Calculated properties

chalcopyrite ZnSiP2 was studied in optB88-vdW, where its elastic tensor component C33 equals 133 GPa, its elastic tensor component C44 equals 71.0 GPa and its elastic tensor component C66 equals 68.4 GPa. Within PBE+D3, ZnAl2O4 spinel (Fd-3m) is found to have a computed E_gap of 4.0 eV. Cr3Ir (Pm-3n) was studied in DFT (r2SCAN), where its energy required to separate the solid into free neutral atoms equals 4.43 eV per atom. Within DFT (r2SCAN), VOCl (Pmmn) is found to have an energy required to separate the solid into free neutral atoms of 5.16 eV per atom. Within revPBE, rock-salt EuTe is found to have a rigidity modulus μ of the isotropic aggregate of 21.5 GPa, a Young's modulus of a randomly oriented polycrystal of 51.9 GPa, a Poisson's ratio (polycrystalline average) of 0.207, an elastic tensor component C11 of 77.0 GPa, an elastic tensor component C12 of 5.8 GPa and an elastic tensor component C13 of 5.8 GPa. Experiment gives it a C11 of 93.6 GPa (77.6 K) and a C12 of 6.7 GPa (77.6 K). spinel MnFe2O4 (Fd-3m) was studied in r²SCAN+D3 (remark: D3 may have made this false), where its net spin moment equals 0.7 μ_B/atom. When it is measured, the saturation moment per atom is 0.714 μB (extrapolated to 0 K). Within B3LYP, PdGa (P213) is found to have a ΔEf of -0.7 eV per atom. Measurements on PdGa (P213) find a formation enthalpy of -143 kJ/mol, or -0.742 eV per atom (give or take 0.024, by high-temperature direct synthesis calorimetry). Within revTPSS, Y3Ga5O12 (Ia-3d) is found to have a computed E_gap of 3.5 eV. When it is measured, the band gap is 6.6 eV (garnet, 298 K). EuF3 (Pnma) was studied in HSE06+D3, where its computed E_gap equals 5.1 eV. Within LAK, YCl3 (C2/m) is found to have a volume of 31 Å^3/atom. Experimentally, it has a volume of 31.05 Å³/atom (diffraction). orthorhombic Cr7C3 was studied in OFR2, where its unit-cell edge length a equals 4.476 Å, its b-axis length equals 6.848 Å and its cell parameter along the c axis equals 12.010 Å. As measured, Cr7C3 (Pnma) has a = 4.526, b = 7.01, c = 12.142 Å (diffraction, on the paper's own axes). YPtSb (F-43m) (on the r2SCAN structure) was studied in HSE06 with spin-orbit coupling, where its computed smallest direct band-gap energy Eg,dir equals 0.57 eV. In the lab, it shows a band gap of 0.16 eV (high-temperature resistivity). Within r²SCAN with its own U and V, franklinite (ZnFe2O4) (r2SCAN+U relaxed structure) is found to have a site-resolved spin magnetic moment of Fe of 4.06 μ_B. Experimentally, ZnFe2O4 (Fd-3m) has an ordered moment of 4 μB (for Fe, 4.2 K). L12 ThRh3 was studied in vdW-DF2, where its net spin moment equals 0.0 μ_B/atom. A-La2O3 was studied in SCAN, where its volume equals 16 Å^3/atom. Measurements on La2O3 (Ia-3) find a volume of 18.62 Å³/atom (diffraction). Within DFT (r2SCAN), NaYbP2S6 (P-1) is found to have a ΔEf of -1.0 eV per atom. YAP (YAlO3) was studied in BLYP, where its bulk modulus B equals 182 GPa. In the lab, it shows a bulk modulus of 192 GPa (isothermal equation of state from diffraction to 8.8 GPa). Within PBE+U, olivine Co2SiO4 is found to have a site-resolved spin magnetic moment of Co of 2.58 μ_B. When Co2SiO4 (Pnma) is measured, the ordered moment is 3.35 μB (single crystal, for Co, 2.5 K, Co2 (4c) site, neutron diffraction). pyrite FeS2 (Pa-3) was studied in r²SCAN0, where its computed smallest direct band-gap energy Eg,dir equals 4.07 eV. pyrochlore Y2Ti2O7 (Fd-3m) was studied in PBE+D3, where its rigidity modulus μ of the isotropic aggregate equals 104 GPa, its Young's modulus of a randomly oriented polycrystal equals 264 GPa, its Poisson's ratio (polycrystalline average) equals 0.272, its elastic tensor component C11 equals 343 GPa, its elastic tensor component C12 equals 118 GPa and its elastic tensor component C13 equals 118 GPa. Measurements on it find a C11 of 329.5 GPa (single crystal, resonant ultrasound spectroscopy). δ-NbNi3 was studied in DFT (r2SCAN), where its volume equals 12 Å^3/atom. Experiment gives it a volume of 12.44 Å³/atom (diffraction). chalcopyrite CdSnP2 (I-42d) (geometry optimized at the r²SCAN+rVV10 level) was studied in PBE0, where its computed E_gap equals 1.8 eV. When it is measured, the band gap is 1.17 eV (chalcopyrite). BaMn2P2 (I4/mmm) was studied in r²SCAN0, where its site-resolved spin magnetic moment of Mn equals 4.24 μ_B. When BaMn2P2 (I4/mmm) is measured, the ordered moment is 4.2 μB (ThCr2Si2-type tetragonal, powder, for Mn, neutron diffraction). Within vdW-DF-cx, antifluorite Li2Se is found to have a unit-cell edge length a of 6.002 Å. Experimentally, Li2Se (Fm-3m) has a = 6.01 Å (cF12).